| Formula | Space group | Case | Theory | Remark | Magnetic moment per atom [Bohr magnetons per atom] | measured |
|---|---|---|---|---|---|---|
| americium bromide (AmBr2) | P21/c | - | DFT-PBEsol | - | 2.33 | - |
| Mn2Co4SiGe | P4/mmm | - | r2SCAN-L | - | 1.25 | - |
| MnPd8 | I4/mmm | spins alternating (110) planes | HSE12s | - | 0.00 | - |
| α-Sr2VO4 | - | (100)-plane biaxial strain: -1% | DFT (LDA) | - | 0.11 | - |
| SrCu3Ge4O12 | Im-3 | - | DFT-r2SCAN | - | 0.15 | - |
| CrPt2In intermetallic | P4/mmm | (001)-plane biaxial strain: -1.2% | DFT-HSE06 | doubtful: the cells may be in different spin or electronic states, so their differences needn't come from the stated change | 0.00 | - |
| thallium cadmium chromium bromide (TlCdCrBr6) | P312 | - | vdW-DF2 | - | 0.33 | - |
| MnPtCu2 intermetallic | P4/mmm | 5 GPa | mTASK | - | 1.19 | - |
| strontium cobalt oxide (Sr2Co2O5) | P4/mmm | - | DFT-r2SCAN | - | 0.73 | - |
| HfFe2Al intermetallic | Fm-3m | - | DFT (LDA) | doubtful: the smearing may have much effect on the result | 0.17 | - |
| magnesium nickel gallium oxide (MgNiGaO4) | Imma | - | LDA+U | - | 0.14 | - |
| chromium manganese sulfide (CrMn3S6) | R-3 | - | DFT-HSE06 | - | 0.90 | - |
| titanium niobium oxide (TiNbO4) | I-4m2 | lattice parameters set to HfNbO4 values | DFT-PBEsol | - | 0.12 | - |
| MgIrRuMnC | Pmmm | - | DFT (LDA) | not the ground state | 0.43 | - |
| BaCuSO6 | P312 | - | DFT-r2SCAN | - | 0.11 | - |
| Y2FeC2 | C2/m | +1.5% biaxial strain in the (001) plane | DFT-PBEsol | - | 0.14 | - |
| Cr2OSBr2 | Pmmn | - | TM | - | 1.00 | - |
| WIr3Co2 intermetallic | C2/m | under uniaxial strain of -2.25% in the [001] direction | BEEF-vdW | - | 0.42 | - |
| Mn2CoGe | F-43m | at 16 GPa | DFT-PBEsol | - | 0.75 | Mn2CoGe (F-43m) at ambient pressure: saturation moment per atom 0.7475 μB (polycrystal, 5 K, SQUID) |
| nickel vanadium oxide (NiVO4) | P2/c | 1.5 GPa | DFT-HSE06 | - | 0.17 | - |
| MnPt7 intermetallic | Cmmm | - | DFT-PBEsol | - | 0.54 | - |
| TaCo3 intermetallic | I4/mmm | lattice parameters set to TaIr3 values | AM05 | - | 0.59 | - |
| gold cobalt chloride (AuCoCl3) | Cmc21 | - | HSE06+D3(BJ) | - | 0.60 | - |
| lithium molybdenum fluoride (Li2MoF6) | P312 | (0001)-plane biaxial strain: -1% | DFT (LDA) | - | 0.22 | - |